First-principles data

Crystal	Symmetry	Case	Theory	Remark	Theoretical band gap Eg [eV]	experimental value
trigonal Cd5SnS2Se4	P3m1	fixed Cd5ZnS2Se4 cell	PBE0@PBE	-	1.75	-
tetragonal W4TaN5	I4/m	3 GPa	PBEsol	-	0.00	-
Sc2AlGaO6	R3	-	HSE06	-	6.61	-
orthorhombic TlAlZr2O6	Amm2	fixed TlGaZr2O6 cell	PBE	-	2.65	-
tetragonal Ba2F2ClI	P4mm	uniaxially strained by +1% along [110]	HSE06@PBE	-	5.52	-
trigonal TaSi3C2Ge2	P3m1	6 GPa	rVV10	-	0.00	-
BSb	-	2D sheet	LDA+SOC	-	0.00	-
PdTe2	Pbca	-	vdW-DF-cx	-	0.00	PdTe2 (C6, P-3m1): band gap = 0 eV (a metal, no gap)
ordered W0.5Mo0.5O3	-	2D sheet, biaxial in-plane strain ε = -3%	HSE06	-	1.05	-
Ag2AuBr3	P-3m1	-	PW91	-	0.00	-
monoclinic MnSiN2	Cm	-	r2SCAN	doubtful: so small a gap may close between the k-points	0.09	MnSiN2 (Pna21): band gap = 3.5 eV (powder, diffuse reflectance)
GaAlN2	Pmn21	-	HSE06@PBE	-	4.03	-
tetragonal Ru2HgSi	P4/mmm	-	revPBE	-	0.00	-
GeBiSbTe4	-	2D sheet, biaxial in-plane strain ε = +2%	PBE	-	0.27	-
tetragonal KAuF4	I4/mcm	-	MS2	-	2.96	-
Ag4CuInSn2	Pm	-	TPSS	-	0.00	-
hexagonal ScVPSb	P6_3mc	[0001], [11-20] shear strain component = +2.25%	revPBE	-	0.00	-
double perovskite Sr2AlTaO6	Fm-3m	-	GW (G0W0 from PBE)	-	5.35	-
orthorhombic KLaZr2O6	Pmma	-	HSE06@PBE	-	5.28	-
rock-salt CsCl	Fm-3m	at 1 GPa	PBE+D3(BJ)	-	5.11	CsCl (Pm-3m) at ambient pressure: band gap = 8.1 eV
Cd2Zn8S8TeSe	Pm	-0.75% uniaxial strain along [100]	HSE06@PBE	-	1.59	-
monoclinic Cr3Te4	-	in the ferromagnetic phase	HSE06	-	0.00	-
zinc-blende AlP	F-43m	+2.25% biaxial strain in the (001) plane	r2SCAN	-	1.69	unstrained AlP (cubic, F-43m): band gap = 2.42 eV
monoclinic ordered In0.5Ga0.5N	Cm	-	PBE0@PBE	-	1.89	In0.5Ga0.5N (alloy, wurtzite, P63mc): band gap = 1.75 eV (film, 295 K, optical absorption)
ordered Bi2Te1.5Se1.5	-	2D sheet	HSE06@PBE	-	1.33	-
rhombohedral Ga2Se2Te	R-3m	fixed Sb2Se2Te cell	HSE03	-	0.00	-
monoclinic In6PNAs2Sb2	Cm	-	PBEsol	-	0.00	-
orthorhombic Au3In5Sn3Sb	Amm2	biaxial ε∥ = -1.5%, (001) plane	PBE	-	0.00	-
trigonal ordered MgS0.5Se0.5	P3m1	-	PBEsol	-	2.74	-
antifluorite Na2O	-	-	GW (G0W0 from PBE)	-	3.48	-
hexagonal TaSnS2	P6_3/mmc	biaxial ε∥ = +2%, (0001) plane	revTPSS	-	0.00	unstrained TaSnS2 (P63/mmc): band gap = 0 eV (a metal, no gap)
tetragonal ordered Cd0.5Zn0.5Se	P-4m2	-	PBE	-	0.65	Cd0.5Zn0.5Se (alloy, F-43m): band gap = 2.1 eV (experimental value quoted from Adachi's 2009 compilation)